First-principles data

HfWO₄ (I4₁md)
functional: r2SCAN+rVV10
volume: 12 Å³/atom

CsAlSe2 (Ama2), (110) surface, 13.8 Å film
functional: r2SCAN+D4
remark: doubtful: it includes the strain energy of another functional's geometry
surface energy: 0.5 J/m2

Hf3ZrPt4Pd8 (I4/mmm)
functional: PET-OMAD-S (machine-learned potential)
formation energy: -1.0 eV/atom

Mg₂Zn₃Al₂, film with its surfaces parallel to the (010) planes, ~10 Å thick, indexed on the ordered crystal's axes, outermost Mg replaced by Cd
functional: DFT-r2SCAN
work function: 4.4 eV

CsCl-type TiRu
functional: rev-vdW-DF2
density of states within about 0.4 eV of the Fermi level: 0.316 states/eV per atom

MgS (Cmc21)
functional: PET-OMAD-S (machine-learned potential)
volume: 23 Å³/atom
expt.: MgS (Fm-3m): volume = 17.61 Å³/atom (diffraction)

AlGa3P2As2 (P-1)
functional: DFT (LDA)
remark: doubtful: it includes the strain energy of another functional's geometry
energy of mixing from Ga2PAs and Al2PAs in the P21/m structure: -5.266 meV/atom

PuOsB₄ (Cmmm), neutral vacancy on the Pu sublattice (VPu), pure-element reservoirs, 24-atom supercell
functional: DFT-PBEsol
remark: not the ground state
formation energy: 4.9 eV

Be₃ZnCd₂Se₃Te₃ (P31m), (101̄0) facet, 6.1 Å thick layer
functional: PET-MAD-S 1.6+D3(BJ) (machine-learned potential)
surface energy: 0.5 J/m2

pyrite-type PbO2 (Pa-3), Ir substituting for Pb, 1 in 8
functional: vdW-DF-C09
remark: doubtful: it includes the strain energy of another functional's geometry
substitution energy: -0.4 eV

ordered Ga₀.₈Al₀.₂As₀.₄Sb₀.₆ (Cm), neutral antisite Al on the Ga sublattice (AlGa) (next to 4 Sb), pure-element reservoirs, 30-atom supercell
functional: DFT (LDA)
remark: doubtful: it includes the strain energy of another functional's geometry
formation energy: -0.1 eV

TiMo₃Se₆Te₂ (Imm2), substitutional Br impurity at the Se site (BrSe) (next to 3 Mo), 1/12 substitution
functional: DFT (LDA)
remark: doubtful: it includes the strain energy of another functional's geometry
substitution energy: 0.1 eV

half-Heusler ErNiSb (F4̄3m), (110) facet, 6.6 Å thick layer
functional: PET-OMat-S (machine-learned potential)
surface energy: 1.2 J/m2

Mg₃N₂ (Ia3̄), substitutional Ge impurity at the N site (GeN) (site 2 of 2), 1/16 substitution
functional: DFT-HSE06
substitution energy: 5.3 eV

Au₃Ag₅ (I4̄m2), (100) facet, 6.1 Å thick layer
functional: DFT-r2SCAN
mean distance to the nearest neighbour: 2.860 Å
distance between the film's outermost nuclei: 4.173 Å
shortest distance between two atoms: 2.843 Å

NbMoRuC (P6̄m2), (112̄0) facet, 4.5 Å thick layer
functional: vdW-DF3-opt1
density of states within about 0.2 eV of the Fermi level: 0.856 states/eV per atom

Au₅Ag₂Cu (I4/mmm), (100) facet, 10.0 Å thick layer
functional: DFT-HSE06
remark: doubtful
density of states within about 0.2 eV of the Fermi level: 0.236 states/eV per atom

TiPt₅Au₃ (Imm2)
functional: HISS
density of states within about 0.4 eV of the Fermi level: 0.382 states/eV per atom

HfMo₂N₃ (P6₃22), (101̄0) facet, 4.3 Å thick layer
functional: DFT-HSE06
density of states within about 0.2 eV of the Fermi level: 0.407 states/eV per atom

SrAl₃Si (I4mm), neutral vacancy on the Sr sublattice (VSr), 45 atoms per supercell
functional: DFT-HSE06
density of states within about 0.4 eV of the Fermi level: 0.281 states/eV per atom

TaMo₄CN₄ (P3m1), neutral antisite Ta on the Mo sublattice (TaMo) (site 1 of 4), pure-element reservoirs, 40-atom supercell
functional: PET-OMat-S (machine-learned potential)
formation energy: -1.9 eV

Pb₄SnS₂Se₃ (R3̄m), (112̄0) facet, 8.5 Å thick layer
functional: DFT-r2SCAN
ionization potential: 4.5 eV

CrMn₂C (Cmcm)
functional: DFT-HSE06
theoretical band gap: 0.0 eV

BiTe₂Br₄ (P1̄), substitutional I impurity at the Te site (ITe) (site 2 of 2), 1/8 substitution
functional: DFT (LDA)
theoretical widest gap near the Fermi level: 0.727 eV
theoretical gap between filled and empty levels: 0.094 eV

Mg₂SeI₂, substitutional Te impurity at the Se site (TeSe) in a sheet, 1/7 substitution
functional: DFT-PBEsol
electron affinity: 3.6 eV

MgZr₃Co₄ (C2/m)
functional: SOGGA
magnetic moment: 0.3 μB/atom

ordered Ba₀.₅Sr₀.₅SnSe₂ (P2/m), substitutional Ag impurity at the Sn site (AgSn) (site 1 of 2), 1/8 substitution
functional: WC
remark: doubtful
net spin moment of the cell: 0.405 μB
largest spin moment on one atom: 0.035 μB

Ag₃Au₃Cu (Imm2)
functional: DFT-HSE06
volume: 17 Å³/atom

Pb₃SnO (Pm3̄m)
functional: DFT-PBEsol
theoretical band gap: 0.0 eV

SrCaMnSe3 (Cmcm)
functional: PBEsol+DMFT
remark: not the ground state
largest lasting moment of a d shell in the paramagnet: 4.738 μB
largest instantaneous moment of a d shell: 4.766 μB

2H delafossite CuAlO₂
functional: DFT-HSE06
theoretical widest gap near the Fermi level: 3.522 eV
theoretical gap between filled and empty levels: 3.522 eV

Cd₂Zn₄SeTe₅ (P3m1), neutral Cd self-interstitial (Cdᵢ), pure-element reservoirs, 36-atom supercell
functional: DFT-HSE06
remark: doubtful: it includes the strain energy of another functional's geometry
formation energy: 2.8 eV